compound, space group, case, functional, remark, result, measured
CNP2V4, "P-3m1, no. 164", "point defect S_N, 1-in-4 replacement", optB88-vdW, -, density of states within about 0.4 eV of the Fermi level 0.599 states/eV per atom, -
AsIrTe, "Pmn21, no. 31", -, sX-LDA, doubtful: the gap is so narrow that the bands may be crossed or inverted, theoretical band gap 0.06 eV, -
ClCu6O8Y, "Fm-3m, no. 225", "point defect Y_i[0], 32-site supercell", DFT (r2SCAN), -, density of states within about 0.4 eV of the Fermi level 0.369 states/eV per atom, -
Au3InPd3Sb, "Pm, no. 6", -, DFT (r2SCAN), -, longitudinal speed of sound in a polycrystal 3.475 km/s; transverse speed of sound in a polycrystal 1.242 km/s; elastic Debye temperature 162.0 K, -
Br3GeIn, "R-3, no. 148", "(10-11) surface plane, 12.2 Å thin film", hybrid DFT (HSE06), -, ionization energy 5.57 eV, -
alpha-manganese(II) molybdate, "C2/m, no. 12", -, TASK, not the ground state, largest spin moment on one atom 4.583 μB, -
UAs, Pm-3m, -, DFT-PBEsol, -, density of states within about 0.4 eV of the Fermi level 2.208 states/eV per atom; spin polarisation near the Fermi level 76.92 %; largest spin moment on one atom 2.196 μB, "UAs (phase not stated): ordered moment 1.89 μB (for U, 78 K, neutron diffraction)"
Pb6S2SeTe3, "C2/m, no. 12", "(010) surface plane, 6.6 Å thin film", DFT (r2SCAN), -, electron affinity 4.35 eV, -
Zr2TaMoC4, P1, "neutral H interstitial, 32-atom cell, from the pure elements", MS-B86bl, doubtful: it includes the strain energy of another functional's geometry, defect formation energy 1.08 eV, -
cadmium metastannate (CdSnO3), "R3c, no. 161", "(11-20) surface plane, 11.1 Å thin film", r²SCAN+D3(BJ)-ATM, -, theoretical smallest direct gap 1.298 eV, bulk CdSnO3 (Pnma): band gap 3.0 eV (powder)
Te6Zr5, "P-3m1, no. 164", "point defect La_Zr (site 1 of 4), 1-in-15 replacement", DFT (r2SCAN), -, density of states within about 0.4 eV of the Fermi level 0.618 states/eV per atom, -
CuPt2Zn, "I4/mmm, no. 139", "point defect V_Pt[0], 32-atom supercell, referenced to the pure elements", DFT-PBEsol, -, defect formation energy 1.61 eV, -
alpha-CuH4O4P2, -, -, HSE06+D3(BJ), -, theoretical gap between filled and empty levels 4.223 eV; largest spin moment on one atom 0.796 μB, -
ordered Ga0.75Al0.25As, "P3m1, no. 156", "point defect N_As (site 6 of 8), 1-in-24 replacement", BEEF-vdW, -, theoretical gap between filled and empty levels 0.021 eV, -
BiPO4, Cmcm, "(100) surface, 3.5 Å film", DFT (r2SCAN), -, surface energy 0.45 J/m2, -
As3K2Mo3, "P-6m2, no. 187", -, r²SCAN+SOC, -, density of states within about 0.4 eV of the Fermi level 0.487 states/eV per atom, -
Cs2F7Pa, "C2/c, no. 15", "(001) surface plane, 3.5 Å thin film", DFT (r2SCAN), -, ionization energy 7.90 eV, -
ordered In0.2Ga0.8Sb, "Imm2, no. 44", -, DFT (r2SCAN), doubtful: the gap is so narrow that the bands may be inverted, mean electron mass 0.02 m_e, -
TiRhPdCu, Pmmm, "neutral Ti vacancy, 32-atom cell", hybrid DFT (HSE06), -, density of states within about 0.4 eV of the Fermi level 0.264 states/eV per atom, -
zincblende gallium mononitride, -, "point defect Te_Ga, 1-in-16 replacement", DFT-PBEsol, "doubtful: the moment doesn't fit the electron count, so bands are partly filled on this k-mesh", net spin moment of the cell 0.703 μB; largest spin moment on one atom 0.133 μB, -
InN2Ti4Zn, "P-6m2, no. 187", "point defect S_N, 1-in-8 replacement", DFT-PBEsol, -, substitution energy 2.19 eV, -
ordered Hg0.5Zn0.5S, "Pm, no. 6", -, TASK, -, theoretical widest gap near the Fermi level 1.457 eV; theoretical gap between filled and empty levels 1.457 eV, -
Ag3FrRb2Sb2, "R-3m, no. 166", "point defect V_Fr[0], 32-site supercell", revPBE0, -, theoretical widest gap near the Fermi level 1.730 eV; largest spin moment on one atom 0.075 μB, -
O6RuSr2Ti, "Fm-3m, no. 225", "point defect Ti_Sr[0], 40-site supercell", DFT (LDA), -, density of states within about 0.4 eV of the Fermi level 0.418 states/eV per atom; spin polarisation near the Fermi level -18.79 %; net spin moment of the cell 3.756 μB; largest spin moment on one atom 0.801 μB, -
O4TiW, "P21212, no. 18", "(100) surface plane, 7.0 Å thin film", SOGGA, -, work function 5.07 eV, -
CaPtGa, P-6m2, "(11-20) surface, 8.6 Å film", DFT-PBEsol, -, surface energy 1.12 J/m2, -
Cd2Th, "P6/mmm, no. 191", "(10-11) surface plane, 15.9 Å thin film", DFT (r2SCAN), -, work function 3.66 eV, -
S4SnV, "P21/c, no. 14", "(001) surface plane, 6.2 Å thin film", DFT (r2SCAN), -, surface energy 0.19 J/m2, -
AsGeNiZr, "P4/nmm, no. 129", "point defect Pt_Ni, 1-in-8 replacement", DFT-PBEsol, doubtful: two programs disagree under PBEsol, net spin moment of the cell 1.253 μB, -
AuBaSbSe3, "P21/m, no. 11", "(010) surface plane, 8.1 Å thin film", PET-MAD-S 1.6 (machine-learned potential), -, surface energy 0.16 J/m2, -
face-centered cubic iridium, -, -, DFT (LDA), -, volume 13.8 Å³/atom, volume 14.15 Å³/atom (diffraction)
SSeW, "Pm, no. 6", -, DFT (LDA), -, mean electron mass 0.52 m_e, -